Computed values

At the rev-vdW-DF2 level, TiMoS$_{4}$ (titanium molybdenum sulfide) (No. 160) (remark: doubtful: it includes the strain energy of another functional's geometry) shows a formation energy per atom of -1.16 eV/atom.

According to rigid-ion Morse (force field), Ba$_{3}$Sc$_{4}$O$_{9}$ (barium scandium oxide) (No. 166) has a K$_{0}$ of 130 GPa.

According to MS0, CaCd$_{2}$ZnSe$_{4}$ (calcium cadmium zinc selenide) (No. 160) (under an applied pressure of 1 GPa) has a computed E$_{g}$^dir of 1.243 eV.

According to r2SCAN, Be$_{2}$CuGaS$_{4}$ (beryllium copper gallium sulfide) (No. 121) has an a-axis length of 5.076 Å, a c-axis lattice parameter of 10.20 Å, a density of 3.532 g/cm³ and an average distance from each atom to its closest neighbor of 2.170 Å.

At the HSE06+D3(BJ) level, VSTe (No. 166) shows a computed energy gap of 0.00 eV.

At the PBEsol level, SrLu$_{2}$O$_{4}$ (strontium lutetium oxide) (No. 63) shows a volume of 13.9 Å3/atom.

At the LDA level, TaNb3Au (Cmmm) shows a computed energy gap of 0.00 eV.

According to HSE06, ordered PdIn$_{0.5}$Al$_{0.5}$ (No. 123) has a computed energy gap of 0.00 eV.

According to HSE06, SrCaNBr (R-3m) has a volume of 22.4 Å3/atom.

According to PBEsol, WNb intermetallic (No. 131) has an average DOS within approximately ±0.2 eV of the Fermi level of 0.941 states/eV per atom.

According to r2SCAN, In$_{2}$Bi intermetallic (No. 194) has a formation energy per atom of 0.02 eV/atom.

At the TM level, LaIrP (lanthanum iridium phosphide) (No. 194) (remark: doubtful: the average over energy may be far from the value at the Fermi level itself, and can even change the other way) shows an average DOS within approximately ±0.2 eV of the Fermi level of 0.838 states/eV per atom.

At the GW (G0W0@r²SCAN) level, Hf$_{2}$ZrS$_{6}$ (hafnium zirconium sulfide) (No. 8) shows a computed energy gap of 1.95 eV.

At the WC level, cubic Pt$_{3}$Al shows an average DOS within approximately ±0.2 eV of the Fermi level of 0.668 states/eV per atom and a mean magnitude of the group velocity on the Fermi surface of 3.835 10⁵ m/s.

At the HSE06 level, Pb$_{4}$Zr$_{3}$O$_{10}$ (lead zirconium oxide) (No. 139) shows a lowest Γ-point phonon frequency excluding acoustic modes (imaginary reported as negative) of -120.1 cm-1.

At the r2SCAN level, AlGa$_{2}$PAs$_{2}$ (No. 119) (uniaxially strained by +2% along [100]) shows a total (electronic + ionic) dielectric constant of 11.8.

At the HSE06 level, FePtNi (I4mm) (remark: doubtful: it relaxed to a cell whose proportions differ from the given one's by over 8%) shows a K$_{0}$ of 194 GPa.

At the r2SCAN level, GaAl2B2N5 (Imm2) shows a lowest Γ-point phonon frequency excluding acoustic modes (imaginary reported as negative) of 186.7 cm-1.

According to HSE06, B$_{2}$Al$_{4}$P$_{5}$As (No. 156) (ε$_{biax}$ = +1.5% in the (0001) plane, all other strains zero) has a computed energy gap of 1.36 eV.

According to PBEsol+D3(BJ), La3AlO (Pm-3m) (+3.38% shear strain between [110] and [001]) has an average DOS within approximately ±0.2 eV of the Fermi level of 0.612 states/eV per atom, a strain energy E$_{s}$ of 2.854 meV atom⁻¹ and a τ of 1.202 GPa.

At the r2SCAN level, SrMg$_{2}$InGe (strontium magnesium indium germanide) (No. 107) shows an average DOS within approximately ±0.2 eV of the Fermi level of 0.243 states/eV per atom, an isotropically averaged Drude plasma energy of 4.116 eV, an ab-plane unscreened plasma frequency of 4.707 eV, an ω$_{p}$ ∥ c of 2.553 eV, an orientation-averaged ρλ product of 24.96 10⁻¹⁶ Ω m² and a bulk resistivity × MFP, basal plane of 19.36 10⁻¹⁶ Ω m².

According to r2SCAN, CaCo$_{2}$SiSb (No. 107) has a volume of 17.0 Å3/atom.

According to PBEsol, TaGaSeCl4 (C2) (remark: without LO-TO splitting) has an ω$_{max}$(Γ) of 356 cm-1.

According to HISS, ordered GaP$_{0.6}$Sb$_{0.4}$ (No. 160) ((11-20)-plane biaxial strain: +1%) has a computed energy gap of 0.50 eV.

According to r2SCAN, Nb$_{2}$O$_{5}$ (niobium(V) oxide) (No. 43) (remark: doubtful: it relaxed to a cell whose proportions differ from the given one's by over 8%) has a volume of 22.6 Å3/atom. As measured, Nb2O5 (C2/c) has a volume of 11.91 Å³/atom (diffraction).

At the r2SCAN level, MoMn2Al (Fm-3m) (-4.5% biaxial strain in the (001) plane) (remark: doubtful) shows a magnetic moment of 1.32 μB/atom.

According to TASK, AlSb (aluminum antimonide) ((110)-plane biaxial strain: +0.8%) has a computed E$_{g}$^dir of 2.778 eV. When unstrained AlSb (F-43m) is measured, the smallest direct gap is 2.3 eV.

At the HSE06 level, zeta′-Au$_{5}$Sn (uniaxially strained by +0.75% along [0001]) (remark: without LO-TO splitting) shows an ω$_{max}$(Γ) of 127 cm-1.

At the r2SCAN level, Au$_{2}$AgNiIn$_{2}$ intermetallic (No. 5) (remark: without LO-TO splitting) shows an ω$_{max}$(Γ) of 218 cm-1.

At the r2SCAN level, Li$_{2}$LaBiTe$_{4}$ (lithium lanthanum bismuth telluride) (No. 10) shows a volume of 31.0 Å3/atom.

At the PBEsol level, PtNi$_{5}$ intermetallic (No. 187) ((0001)-plane biaxial strain: -1.5%) shows a volume of 11.3 Å3/atom.

At the r2SCAN level, Sr3PbS (Pm-3m) shows a highest zone-center phonon frequency of the computed cell of 281.9 cm-1.